GGA-PBEsol gives YAl4N5 in I4/mmm an incompressibility of 211 GPa.

GGA-PBE predicts that rock-salt InN in Fm-3m (on the lattice of ZrN) has an incompressibility of 222 GPa. As measured, unstrained InN (Fm-3m) has a bulk modulus of 170 GPa.

MACE-MPA-0 (machine-learned potential) predicts that In4AuCo7 in P2/m, monoclinic has an incompressibility of 137 GPa.

PET-OMat-S (machine-learned potential) gives InCu2Ag3 in P-6m2, hexagonal an incompressibility of 86 GPa.

PET-OMat-S (machine-learned potential) predicts that WZrC2 in P4/mmm, tetragonal has an incompressibility of 273 GPa.

CHGNet 0.3.0 (machine-learned potential) gives L12 Rh3Nb an incompressibility of 237 GPa.

SevenNet-0+D3(BJ) (machine-learned potential) predicts that In4AlP5 in R3m has an incompressibility of 67 GPa.

SevenNet-l3i5 (machine-learned potential) predicts that Mg2Ge3O8 in P63mc, hexagonal has an incompressibility of 146 GPa.

PET-OMat-S (machine-learned potential) predicts that Mg5ZnSSe5 in Pm has an incompressibility of 47 GPa.

MACE-MPA-0 (machine-learned potential) predicts that AlGaLu2O6 in R3, rhombohedral has an incompressibility of 183 GPa.

MACE-MPA-0 (machine-learned potential) gives In2Zn2O5 in P63/mmc, hexagonal an incompressibility of 136 GPa.

GGA-PBEsol gives Au3Ag in Pm-3m (on the lattice of Au3Zn) an incompressibility of 197 GPa.

GGA-PBEsol gives CuPt-ordered GaP0.5As0.5 an incompressibility of 77 GPa.

PET-OMat-S (machine-learned potential) gives ordered Nb0.5Ta0.5N in P-3m1, trigonal an incompressibility of 310 GPa.

GFN1-xTB (tight binding) predicts that altaite (PbTe) has an incompressibility of 96 GPa. In the lab, PbTe (Fm-3m) shows a bulk modulus of 41 GPa (rock-salt).

GGA-PBEsol predicts that AgNb in Cmmm, orthorhombic has an incompressibility of 157 GPa.

PET-OMat-S (machine-learned potential) gives TiSiC2 in R3m, rhombohedral an incompressibility of 172 GPa.

SevenNet-l3i5 (machine-learned potential) predicts that Al7Ag3Co4 in P3m1, trigonal has an incompressibility of 123 GPa.

GGA-PBEsol predicts that Al2GaP3 in Imm2, orthorhombic has an incompressibility of 86 GPa.

PET-OMat-S (machine-learned potential) predicts that NiFeSi4 in P4/mmm, tetragonal has an incompressibility of 144 GPa.

PET-OMat-S (machine-learned potential) gives Cu3Au-type PtNi3 an incompressibility of 207 GPa.

GGA-PBEsol gives Ti3CaBa2O9 in P-3m1, trigonal an incompressibility of 183 GPa.

SevenNet-l3i5 (machine-learned potential) predicts that Sn4Cu4PdAu3 in Amm2, orthorhombic has an incompressibility of 95 GPa.

GFN1-xTB (tight binding) gives ordered GaAs0.8Sb0.2 in I-4m2, tetragonal an incompressibility of 56 GPa.

MACE-MPA-0 (machine-learned potential) predicts that Ni2AgCoGe4 in Pm, monoclinic has an incompressibility of 105 GPa.

MACE-MPA-0 (machine-learned potential) gives GaBNP in P3m1, trigonal an incompressibility of 104 GPa.

SevenNet-0 (machine-learned potential) gives ordered Hg0.25Mg0.75S in Cm, monoclinic an incompressibility of 52 GPa.

GGA-PBEsol predicts that ordered In0.5Ga0.5Sb in P3m1, trigonal has an incompressibility of 46 GPa.

GGA-PBEsol gives ceria (CeO2) an incompressibility of 193 GPa. As measured, it has a bulk modulus of 230 GPa (fluorite).

GFN1-xTB (tight binding) predicts that ordered GaP0.75As0.25 in Cm, monoclinic has an incompressibility of 66 GPa.

LDA predicts that ordered Cd0.75Hg0.25S in P-43m, cubic (same cell size and shape as Cd3HgSe4) has an incompressibility of 35 GPa.

GGA-PBEsol gives GaCd3N in Pm-3m, cubic an incompressibility of 74 GPa.